Computed values

Formula	Space group	System	Method	Result	lab value
Au3Sn	Fm-3m	-	TM	density of states within about 0.2 eV of the Fermi level 0.257 states/eV per atom; mean Fermi velocity 9.295 10⁵ m/s	-
Pt<sub>3</sub>Fe	No. 166	at the lattice parameters of MoPt<sub>3</sub>	r2SCAN+rVV10	density of states within about 0.2 eV of the Fermi level 0.845 states/eV per atom; mean Fermi velocity 4.873 10⁵ m/s; spin polarisation near the Fermi level -21.61 %; largest spin moment on one atom 3.324 μB	unstrained Pt3Fe (Pm-3m): ordered moment = 3.3 μB (for Fe, neutron diffraction)